r²SCAN gives GeO₈Ti₃ (Immm) a theoretical largest energy gap near the Fermi level of 1.861 eV and a theoretical ε(lowest unoccupied) − ε(highest occupied) of 1.861 eV.
MACE-MPA-0 (machine-learned potential) predicts that the CuAl2-type RhZr₂(101) surface (4.2 Å thin film) has a specific surface energy of 1.66 J/m².
r²SCAN predicts that Al₆AsP₃Sb₂ (Pm) (remark: doubtful) has a hole effective mass (harmonic mean over directions) of 0.291 m_0.
PBE0 gives the O₄SiZn₂(010) surface (Pbam) (14.0 Å thin film) an EA of 2.40 eV.
GGA-PBE gives the fcc Cu(001) surface (7.1 Å thin film) a work function φ of 4.52 eV. In experiments on it, the work function is 4.59 eV (fcc, single crystal, (001) face).
PET-OMAD-S (machine-learned potential) gives a substitutional Ga impurity at the Al site in AlCoO₃ (R3̄) (sublattice concentration 1/8) an energy of substitution of 2.95 eV.
GGA-PBE gives Au₃Ti (I4/mmm) a density of states within about 0.2 eV of the Fermi energy of 0.755 states/eV per atom, a mean Fermi speed of 3.513 10⁵ m/s, a spin polarisation near the Fermi level of 8.24 % and a highest spin moment of any atom of 0.224 μ_B.
DFT-LDA predicts that CaSn (Cmcm) has a lattice parameter a of 4.667 angstrom, a lattice parameter b of 11.28 angstrom, a unit-cell edge length c of 4.274 angstrom, a calculated density of 4.686 g cm⁻³, an average nearest-neighbor distance of 3.019 angstrom and a shortest interatomic distance of 2.875 angstrom. Experimentally, it has a = 4.81, b = 11.54, c = 4.35 Å (base-centered orthorhombic Cmcm, single crystal, single-crystal X-ray diffraction, on the paper's own axes).
DFT-LDA gives ordered Al₀.₅In₀.₅GaO₃ (R3) an atomic volume of 9.9 Å^3/atom.
PET-OMAD-S (machine-learned potential) gives Au2Ge2Te5 (P-3m1) (remark: without LO-TO splitting) a highest phonon wavenumber at q = 0 (without LO–TO splitting) of 155 cm⁻¹.
GGA-PBE predicts that ordered Na₁.₇₅Li₀.₂₅O (P4̄3m) has a highest Γ-point phonon frequency of the simulation cell of 372.4 cm⁻¹.
GGA-PBEsol predicts that Ca₂O₆SnTi (P4/mmm) has an atomic volume of 12.2 Å^3/atom.